Simulation summary

[LDA] CHgN2 (P2_1/c, monoclinic): calculated band-gap energy = 1.90 eV
[LDA] RbLi2BiBrCl5 (P1) (remark: doubtful: it includes the strain energy of another functional's geometry): alloy formation enthalpy from the R-3 parent compounds RbLi2BiCl6 and RbLi2BiBr6 = -0.583 meV per atom
[PBEsol] Zn2SnGeP4 (I-4), +1.2% shear strain between [100] and [001] (remark: doubtful): low-frequency dielectric constant = 14.3
[PET-OMat-S (machine-learned potential)] MgPtNiAl (F-43m): lowest zone-center optical phonon frequency (negative if imaginary) = 124.6 1/cm
[PBEsol+D3] NaSbSr (F-43m, cubic), lattice parameters set to NaSrAs values: calculated Eg^dir = 1.571 eV
[HSE06] ordered AuGaTe1.5Se0.5 (C2, monoclinic), (001) biaxial strain, ε = -2.4%: calculated band-gap energy = 0.29 eV
[HSE06] KGaTe2 (I4/mcm): calculated band-gap energy = 1.47 eV
[PBEsol] AlNaSe2 (I-42d, tetragonal): C11 = 66.60 GPa, C12 = 24.78 GPa, C13 = 26.42 GPa, C33 = 24.11 GPa, C44 = 17.03 GPa, mh* (harmonic average over directions) = 0.547 m_e
[DSH] Li3O4Ta (I-42m, tetragonal): calculated Eg^dir = 9.315 eV [expt.: Li3O4Ta (alloy, Fm-3m): smallest direct gap = 4.95 eV (diffuse reflectance)]
[PET-OMAD-S (machine-learned potential)] Ge2Pt (Pnnm, orthorhombic), (001) biaxial strain, ε = +1%: volume per atom = 17.5 Å^3/atom [expt.: unstrained Ge2Pt (Pnnm): volume = 17.39 Å³/atom (diffraction)]
[HSE06] ordered Ga0.125Al0.875Sb (P3m1, trigonal): calculated band-gap energy = 1.23 eV
[HSE06] AsIn3S4Zn (P1, triclinic): lowest zone-center optical phonon frequency (negative if imaginary) = 69.67 1/cm